DFT results

1. Ca3Co2O6 (space group Fdd2, No. 43), no spin: r2SCAN+U formation energy -2.21 eV/atom
2. Rb4Au5 (space group C2/m, No. 12): DFT (r2SCAN) formation energy -0.30 eV/atom
3. strontium hexafluoroplumbate (space group R-3, No. 148): DFT (r2SCAN) formation energy -2.92 eV/atom
4. PO2Cl3 (space group P21, No. 4): DFT (r2SCAN) formation energy -1.03 eV/atom
5. sulvanite-type copper niobium sulfide: hybrid DFT (HSE06) formation energy -0.74 eV/atom
6. WCoB (space group Pnma, No. 62): DFT (r2SCAN) formation energy -0.37 eV/atom
7. Ca4BiBr5 (space group C2/m, No. 12): DFT (r2SCAN) formation energy -1.99 eV/atom
8. Ta2Ni3 (space group P4/mmm, No. 123): DFT (r2SCAN) formation energy -0.29 eV/atom
9. LiSrScF6 (space group C2, No. 5): DFT (r2SCAN) formation energy -4.00 eV/atom
10. Rb2Ac3AsS4 (space group P63/mmc, No. 194): r2SCAN+rVV10 formation energy -2.06 eV/atom
11. LiNbO3-type lithium tantalate: DFT-PBE formation energy -2.71 eV/atom; vs observed: formation enthalpy = -2.935 eV/atom (rhombohedral, powder, 298 K, oxide melt solution calorimetry with thermochemical cycle)
12. PdTaTe5 (space group Cmcm, No. 63): DFT-PBE formation energy -0.34 eV/atom
13. Li2BaGeSe4 (space group I-42m, No. 121): HSEsol formation energy -1.31 eV/atom
14. Ba2LuSbO6 (space group Fm-3m, No. 225): hybrid DFT (HSE06) formation energy -2.75 eV/atom
15. Sr4V3O9 (space group Immm): DFT-PBE formation energy -2.65 eV/atom
16. Sr5CdSn3 (space group P63/mcm, No. 193): DFT (r2SCAN) formation energy -0.61 eV/atom
17. CsAgF3 perovskite (space group I4/mcm, No. 140): DFT-PBE formation energy -1.87 eV/atom
18. Sr2LaInS4 (space group P4/nmm): DFT (r2SCAN) formation energy -1.97 eV/atom
19. hafnium molybdate (space group P-3m1, No. 164): r2SCAN+D4 formation energy -2.57 eV/atom
20. double perovskite lanthanum zinc titanate: DFT-PBE formation energy -2.96 eV/atom
21. Ag2VO4 (space group Cmcm, No. 63): DFT (r2SCAN) formation energy -1.34 eV/atom
22. ordered NiGa0.5Al0.5 (space group Fm-3m, No. 225): DFT (r2SCAN) formation energy -0.52 eV/atom
23. La3Co2Sn7 (space group Cmmm): DFT (r2SCAN) formation energy -0.55 eV/atom
24. TaReSi (space group Ima2, No. 46): DFT-PBE formation energy -0.49 eV/atom
25. RbMgP (space group P63/mmc, No. 194): r2SCAN+rVV10 formation energy -0.64 eV/atom
26. Li7Si2NO10 (space group Cm, No. 8): DFT (r2SCAN) formation energy -2.16 eV/atom
27. Nb5FeB2 (space group I4/mcm, No. 140): DFT (r2SCAN) formation energy -0.35 eV/atom
28. MgPtS2 (space group C2/m, No. 12): r2SCAN+rVV10 formation energy -0.92 eV/atom
29. Ga4Se5S (space group P1): DFT (r2SCAN) formation energy -0.72 eV/atom
30. NaIn4Br5 (space group Cmcm, No. 63): r2SCAN+rVV10 formation energy -0.92 eV/atom
31. Os2SiB2 (space group P63/mmc, No. 194): DFT (r2SCAN) formation energy -0.14 eV/atom
32. Li2AlCrO4 (space group C2/m, No. 12): r2SCAN+U formation energy -2.72 eV/atom